Computed values

PET-OMat-S (machine-learned potential) gives Ag2PtCl6 in Fm-3m, no. 225 a lowest optical phonon frequency at Γ (imaginary shown as negative) of -116.5 cm^-1.
r2SCAN predicts that fcc ScH2 has a DOS within ~0.2 eV of EF of 0.223 states/eV per atom, an avg. Fermi velocity vF of 5.922 10⁵ m/s, a direction-averaged Drude plasma frequency of 4.840 eV and a (ρλ)_avg over directions of 12.67 10⁻¹⁶ Ω m².
EAM (force field) predicts that Au (biaxially strained by +1.5% in the (110) plane) has a volume of 17.2 Å³ per atom. When unstrained Au (Fm-3m) is measured, the volume is 16.96 Å³/atom (diffraction).
PBEsol gives wurtzite BP in P63mc a volume of 11.6 Å³ per atom. Experiment gives BP (F-43m) a volume of 11.68 Å³/atom (diffraction).
revTPSS gives TiNi2Ga in Fm-3m, no. 225 (cell parameters taken from TiNi2Sn) a DOS within ~0.2 eV of EF of 0.894 states/eV per atom, an avg. Fermi velocity vF of 2.751 10⁵ m/s and a largest atomic spin magnetic moment of 0.000 μ_B.
PET-OMat-S (machine-learned potential) gives w-BN in P6_3mc, no. 186 an average lattice thermal conductivity at 300 K of 644.6 W/m·K, a 300 K lattice thermal conductivity (LTC) transverse to the c axis of 666.7 W/m·K, a lattice thermal conductivity κL along c at 300 K of 600.4 W/m·K and a Tr(κL)/3 at 300 K with zero isotopic mass variance of 1208 W/m·K. Experiment gives BN (P63/mmc) a thermal conductivity of 3.3 W/(m K) (along c, 295 K, thermoreflectance). Experiment gives BN (cubic, F-43m) a thermal conductivity of 6 W/(cm K) (polycrystal). Experiment gives BN (hexagonal) a thermal conductivity of 0.62 W/(cm K), or 62 W/(m K) (in the basal plane, 293 K, pyrolytic (CVD), turbostratic).
PET-MAD-S 1.6 (machine-learned potential) gives B3 BeS a volume of 14.4 Å³ per atom.
HSE06@PBE predicts that PbSb2O6-type SrSb2O6 has a theoretical lowest direct band-gap energy E_dir of 4.922 eV.
PBEsol gives MoTiGe2Si2 in F222, no. 22 an electron-phonon resistivity at 300 K of 42.3 μΩ-cm.
PBE predicts that A15 Nb3Sn (biaxially strained by +1.5% in the (001) plane) has a DOS within ~0.2 eV of EF of 1.286 states/eV per atom.
vdW-DF-cx predicts that HfNiSn half-Heusler (biaxially strained by +2.4% in the (001) plane) has a theoretical bandgap of 0.22 eV. As measured, HfNiSn (F-43m) has a band gap of 0.49 eV (roughly, above 200 K, from the activation of conduction, on a single crystal).
PW91 predicts that Ti2InC in P63/mmc has a volume of 15.2 Å³ per atom.
HSE06 gives oldhamite (CaS) a theoretical bandgap of 3.53 eV. In the lab, it shows a band gap of 4.4 eV (indirect).
PET-OMAD-S (machine-learned potential) gives LuCuS2 in P3m1, no. 156 a volume of 18.7 Å³ per atom. In the lab, LuCuS2 (Pnma) shows a volume of 20.06 Å³/atom (diffraction).
PBE+D3 predicts that cubic BAs in F-43m has a volume of 13.8 Å³ per atom. In experiments on it, the volume is 13.63 Å³/atom (diffraction).
SevenNet-l3i5 (machine-learned potential) gives NaHgF2 in R-3m (remark: doubtful: it relaxed to a cell whose proportions differ from the given one's by over 8%) a formation enthalpy of -1.82 eV/atom.
PBE gives NiPtCu2 in I4/mmm, no. 139 a volume of 12.7 Å³ per atom.
PBEsol predicts that Sc2AlN3 in P-3m1, no. 164 (biaxially strained by +2% in the (10-10) plane) has a strain energy of 11.73 meV per atom and a mean biaxial stress (tension positive) of 9.049 GPa.
PBEsol predicts that rock-salt TaC in Fm-3m, no. 225 (2.5 GPa) has a DOS within ~0.2 eV of EF of 0.308 states/eV per atom, an avg. Fermi velocity vF of 9.712 10⁵ m/s, an arithmetic mean of the Voigt and Reuss shear moduli of 235.3 GPa, a Young's modulus (Voigt–Reuss–Hill average) of 578.8 GPa, a C11 of 804.9 GPa and a C12 of 133.6 GPa. Measurements on TaC (B1, Fm-3m) at ambient pressure find a shear modulus of 220 GPa (300 K), a C11 of 595 GPa (single crystal, ultrasonics) and a C12 of 150 GPa (single crystal, neutron data). Measurements on TaC (Fm-3m) at ambient pressure find a Young's modulus of 560 GPa.
PBEsol gives In3N2P in P3m1, no. 156 a DOS within ~0.2 eV of EF of 0.118 states/eV per atom, a (ρλ)_avg over directions of 66.38 10⁻¹⁶ Ω m² and a basal-plane resistivity scaling figure of merit (ρ0λ) of 53.88 10⁻¹⁶ Ω m².
PBEsol gives ZnTe (3 GPa) a VRH Poisson's ratio of 0.331, a polycrystalline longitudinal elastic wave velocity vl of 4.006 km s⁻¹, a polycrystalline shear wave velocity of 2.014 km s⁻¹ and a θD from the mean sound velocity of 225.5 K. Measurements on ZnTe (F-43m) at ambient pressure find a Poisson's ratio of 0.3, a longitudinal speed of sound of 3.8 km/s (298 K) and a Debye temperature of 219.3 K (calorimetric, extrapolated to 0 K).
PET-OMAD-S (machine-learned potential) gives CrB-type CaSi in Cmcm (-0.8% biaxial strain in the (001) plane) a strain energy of 0.976 meV per atom and a mean biaxial stress (tension positive) of -0.875 GPa.
PBEsol predicts that ZrTi2HfN4 in P4mm, no. 99 has a C33 of 569.6 GPa, a C44 of 137.4 GPa, a VRH Poisson's ratio of 0.240, a polycrystalline longitudinal elastic wave velocity vl of 7.778 km s⁻¹, a polycrystalline shear wave velocity of 4.548 km s⁻¹ and a θD from the mean sound velocity of 683.7 K.
PBEsol gives B3 BeSe an incompressibility of 79 GPa. In experiments on it, the bulk modulus is 92.2 GPa (zinc blende (B3), powder, 300 K).